Simulation summary

rhombohedral PH$_3$ (phosphine) [R3m] | r²SCAN+D4 | computed band gap E$_g$ 4.65 eV
Ti3Co20B6 [Fm-3m] | DFT-r2SCAN | mean atomic volume 9.9 Å3/atom
Ag2TeS3 [Cc] | r²SCANh | mean atomic volume 23.7 Å3/atom; vs expt.: volume = 22.90 Å³/atom (diffraction)
hexagonal SmZnTl [P6$_3$/mmc] | DFT-r2SCAN | ρ$_{calc}$ 9.73 g/cm^3 | formation energy with respect to competing phases 47 meV/atom | DOS(E$_F$) 0.39 per eV per atom